Simulation summary

| Formula | Space group | Case | measured | Theory | Remark | Result |
|---|---|---|---|---|---|---|
| HfAl2BaO6 | Imm2, #44 | - | - | PBE | - | average volume per atom 11.3 Å3/atom |
| gold | - | - | volume = 16.96 Å³/atom (diffraction) | SevenNet-l3i5 (machine-learned potential) | - | average volume per atom 18.1 Å3/atom |
| β-Si3N4 | P63/m | -0.5% uniaxial strain along [0001] | unstrained Si3N4 (P63/m): electronic permittivity = 4; unstrained Si3N4 (β, P63/m): refractive index = 2.11 (at 589 nm, along c) | PBE | - | frequency of the lowest Γ-point optical mode (negative values denote imaginary frequencies) 177.9 cm⁻¹; mean electronic dielectric constant ε∞ 4.262; mean long-wavelength refractive index 2.064; birefringence Δn (ne − no) 0.016 |
| Zr2Rh4AlSb | R-3m | - | - | PBEsol | - | average volume per atom 16.2 Å3/atom |
| TiNbN2 | P4/mmm | - | - | PBEsol | - | average volume per atom 10.0 Å3/atom |
| WNbCN | Pmma, #51 | - | - | PBE | - | average volume per atom 10.5 Å3/atom |
| ZrZnCu2S4 | I-42m, #121 | -2.25% uniaxial strain along [001] | - | PBEsol | - | average volume per atom 19.3 Å3/atom |
| ZnSnTe2 | Pmn21, #31 | - | - | LAK | doubtful: it includes the strain energy of another functional's geometry | formation energy -0.22 eV per atom |
| CrInO3 | R3c, #161 | +1% biaxial strain in the (11-20) plane | - | PBE | - | magnetic moment 0.60 μB per atom |
| LiAsF6 | R-3 | -3% uniaxial strain along [11-20], other dimensions held | - | PBEsol | - | static k value 5.6 |
| MnCuBaYO5 | P4mm, #99 | - | - | PBEsol | - | magnetic moment 0.41 μB per atom |
| SnTiZr2S8 | P2/m, #10 | - | - | PBE+D3(BJ) | - | calculated band gap Eg 0.00 eV |
| SnGe2O6 | C2 | -1% biaxial strain in the (010) plane | - | PBE | - | calculated band gap Eg 2.51 eV |
| BiGa4As2Sb | Pmm2, #25 | - | - | PET-OMat-S (machine-learned potential) | - | formation energy -0.15 eV per atom |
| orthorhombic nickel monosilicide | Pnma, #62 | - | melting point = 992 °C (congruent) | r2SCAN | - | average DOS within approximately ±0.2 eV of the Fermi level 0.264 states/eV per atom; Tm 1276 K |
| WVSi4 | C2/m, #12 | +1% uniaxial strain along [010] | - | r2SCAN | - | largest W–ligand distance in the first coordination shell 2.614 Å; mean lateral strain ε_lat -0.271 % |
| GaIn2BSb4 | Pm, #6 | - | - | PET-OMat-S (machine-learned potential) | - | formation energy 0.11 eV per atom |
| NiTl2NaF6 | Fm-3m, #225 | - | - | r2SCAN | - | magnetic moment 0.30 μB per atom |
| CaZn2 | P6/mmm | - | - | PBE | - | average volume per atom 21.9 Å3/atom |
| iron(II) sulfide | P4/nmm, #129 | +1.6% biaxial strain in the (001) plane, other dimensions held | - | PBE+D3(BJ) | - | frequency of the lowest Γ-point optical mode (negative values denote imaginary frequencies) 249.0 cm⁻¹ |
| HfWCSi | R3m | +2% uniaxial strain along [1-100], other dimensions held | - | WC | - | average DOS within approximately ±0.2 eV of the Fermi level 0.369 states/eV per atom; mean Fermi speed 3.834 10⁵ m/s |
| Pb2CGe | P-4m2, #115 | - | - | PBE | - | average DOS within approximately ±0.2 eV of the Fermi level 0.366 states/eV per atom |
| Bi2MnCrYb | P3m1, #156 | - | - | PET-OMat-S (machine-learned potential) | doubtful: it relaxed to a cell whose proportions differ from the given one's by over 8% | formation energy 0.17 eV per atom |
| ordered Ge2.5Si0.5N4 | Pm, #6 | - | - | HSEsol | - | calculated smallest direct gap 3.979 eV |
| In3Au2Sb | R3m, #160 | -2.25% biaxial strain in the (0001) plane | - | PBE+D3(BJ) | - | average DOS within approximately ±0.2 eV of the Fermi level 0.374 states/eV per atom |
| IrPt2TiSi4 | Pm, #6 | - | - | PBEsol | doubtful: it includes the strain energy of another functional's geometry | formation energy -0.65 eV per atom |
| HfRu2MoO8 | P2/m | - | - | SevenNet-l3i5 (machine-learned potential) | - | frequency of the lowest Γ-point optical mode (negative values denote imaginary frequencies) 78.40 cm⁻¹ |
| AgAsS2 | R-3, #148 | - | AgAsS2 (phase not stated): smallest direct gap = 2.14 eV (293 K, photoconductivity spectral maximum) | HSE06@PBE | - | calculated smallest direct gap 2.265 eV |
| ordered CdS0.25Te0.75 | Pm, #6 | - | - | revTPSS | doubtful | average DOS within approximately ±0.2 eV of the Fermi level 0.018 states/eV per atom |
| ZrSSe | - | sheet, +3% biaxial strain in its plane | - | optB88-vdW | doubtful | E_vac − E_CBM 5.19 eV |
| chalcopyrite NaPN2 | I-42d | -2.4% biaxial strain in the (001) plane, other dimensions held | - | PBE | - | strain-induced change in total energy 13.67 meV atom⁻¹; half-trace of the in-plane stress tensor (compression negative) -8.650 GPa |
| NbZr2Ta3N3 | Cm, #8 | +0.5% biaxial strain in the (001) plane | - | PET-OMat-S (machine-learned potential) | - | strain-induced change in total energy 0.818 meV atom⁻¹; half-trace of the in-plane stress tensor (compression negative) 1.837 GPa |